Computed values

When trigonal B2BaBe2F2O6Zn (P-3, #147) (under 4 GPa pressure) is calculated with DFT (PBEsol) (remark: doubtful), the reciprocal of the direction-averaged inverse hole effective mass is 2.156 m₀. We ran WC on cubic Mg-La-Ru compound MgLa3Ru (Pm-3m, #221) (cell parameters taken from MgLa3Fe) and found that its calculated Eg is 0.00 eV. When rhombohedral ruthenium yttrium fluoride RuYF6 (R-3m, #166) is calculated with r2SCAN meta-GGA, the formation energy is -2.92 eV/atom. We ran HSE06 hybrid DFT on monoclinic ordered Cd0.5Zn0.5Se0.75Te0.25 (C2, #5) ((001) biaxial strain, ε = +1%) and found that its calculated minimum direct band gap is 1.638 eV, its reciprocal of the direction-averaged inverse hole effective mass is 0.267 m₀, its E_strain is 1.040 meV per atom and its direction-averaged in-plane stress σip (positive for tension) is 0.734 GPa. We ran r2SCAN meta-GGA on monoclinic indium scandium oxide InSc3O6 (Cm, #8) (cell parameters taken from InGa3O6) and found that its reciprocal of the direction-averaged inverse hole effective mass is 2.400 m₀. We ran WC on In2S2Te (Immm) and found that its minimum optical phonon frequency ω_min at the Γ point (imaginary modes negative) is -44.76 cm^-1. We ran r2SCAN meta-GGA on monoclinic rubidium sodium zinc selenide RbNaZnSe2 (C2/c, #15) (cell parameters taken from RbNaZnS2) and found that its conduction-band effective mass is 0.24 m₀. We ran B1WC on monoclinic magnesium manganese tungsten oxide MgMnW2O8 (P2, #3) (↑↑ spin arrangement) and found that its net magnetization is 0.42 μB/atom. When hexagonal Sr-Ir-In compound SrIr2In9 (P6/mmm, #191) is calculated with SG4, the DOS within ~0.4 eV of EF is 0.310 states/eV per atom. We ran rVV10+SOC on UNTe (P4/nmm) (remark: doubtful) and found that its net magnetization is 0.23 μB/atom. When Sn2Hg2S3Te (R3m) is calculated with vdW-DF (remark: doubtful: it includes the strain energy of another functional's geometry), the formation energy is -0.28 eV/atom. When trigonal Ag-Ga compound Ag7Ga2 (P-3m1, #164) (+2% axial strain in the [0001] direction) is calculated with r2SCAN-L, the calculated Eg is 0.00 eV. We ran DFT (PBEsol) on Be2IrZnO6 (R-3) (remark: doubtful) and found that its cell volume per atom is 9.3 A^3/atom. When hexagonal U-Pd-Al compound UPd2Al3 (P6/mmm, #191) is calculated with PET-OMat-S (machine-learned potential) (remark: not the ground state), the cell volume per atom is 17.7 A^3/atom. We ran r2SCAN meta-GGA on monoclinic gold copper gallium sulfide AuCu2GaS4 (C2, #5) and found that its calculated Eg is 0.00 eV. We ran LAK on tetragonal Mn-Fe-Al compound MnFe5Al6 (P4/mmm, #123) (+2.25% shear deformation between [110] and [001]) and found that its net magnetization is 1.12 μB/atom. We ran HSE06 hybrid DFT on orthorhombic Mn-Fe-Ni compound MnFe8Ni3 (Pmmm, #47) (under 7.5 GPa pressure) and found that its DOS within ~0.4 eV of EF is 0.262 states/eV per atom, its electron spin polarization in an energy window around EF is -9.96 % and its maximum local spin moment is 3.861 Bohr magnetons. We ran HSEsol on cubic Mo-Rh compound Mo3Rh (Pm-3n, #223) and found that its calculated Eg is 0.00 eV. When hexagonal hafnium aluminum carbide Hf4AlC3 (P63/mmc, #194) ((11-20) biaxial strain, ε = +1%) is calculated with DFT (PBEsol), the DOS within ~0.4 eV of EF is 0.229 states/eV per atom, the E_strain is 3.152 meV per atom and the direction-averaged in-plane stress σip (positive for tension) is 3.846 GPa. When PbCdSn2Se4 (Cccm) is calculated with DFT (PBEsol), the calculated Eg is 0.00 eV. We ran MACE-MPA-0 (machine-learned potential) on L12 Pd3Ti and found that its cell volume per atom is 15.1 A^3/atom. Experimentally, Pd3Ti (Pm-3m) has a volume of 13.94 Å³/atom (diffraction). When C10Cl8 (P21/c) is calculated with HSE06+D3(BJ), the calculated Eg is 2.97 eV. We ran SevenNet-l3i5 (machine-learned potential) on tetragonal Cl5MoORb2 (I4mm, #107) ((110) biaxial strain, ε = -1%) and found that its E_strain is 0.313 meV per atom and its direction-averaged in-plane stress σip (positive for tension) is -0.175 GPa. We ran DFT (PBEsol) on Ti5WRu4 (P4/mmm) and found that its formation energy is -0.60 eV/atom. We ran DFT-LDA on rutile-type O2Zr (remark: doubtful: it includes the strain energy of another functional's geometry) and found that its total energy with respect to the Pbcn structure is 27.21 meV per atom. When beta-PtTi is calculated with WC, the reflectance R at λ = 589 nm is 38.36 %, the real part of the complex refractive index at 589 nm is 1.645, the imaginary part of the refractive index at 589 nm is 1.918, the real part of the complex refractive index at 193 nm is 1.924 and the imaginary part of the refractive index at 193 nm is 1.879. We ran DFT (PBEsol) on rhombohedral Ru-Cu-Co compound Ru3CuCo3 (R3m, #160) and found that its formation energy is 0.21 eV/atom. We ran r2SCAN meta-GGA on K2ZrTiO6 (Cm) (+0.8% uniaxial strain along [100]) and found that its cell volume per atom is 13.4 A^3/atom. We ran MACE-MPA-0 (machine-learned potential) on NbCo2Ge (Fm-3m) and found that its minimum optical phonon frequency ω_min at the Γ point (imaginary modes negative) is 101.2 cm^-1. When monoclinic strontium mercury phosphide Sr3Hg2P4 (C2/m, #12) ((010) biaxial strain, ε = +3%) is calculated with vdW-DF3-opt2, the calculated Eg is 0.00 eV. We ran TPSS on tetragonal CdGeSe4Zn (I-4, #82) ((001) biaxial strain, ε = -1.5%) (remark: doubtful) and found that its reciprocal of the direction-averaged inverse hole effective mass is 0.317 m₀. We ran r2SCAN+rVV10 on Ti2ZnBr4 (C2/m) (on the lattice of Ti2HgBr4) and found that its mean NN distance is 2.713 Å and its mean distance between the zinc site and the 10 closest atoms is 3.775 Å.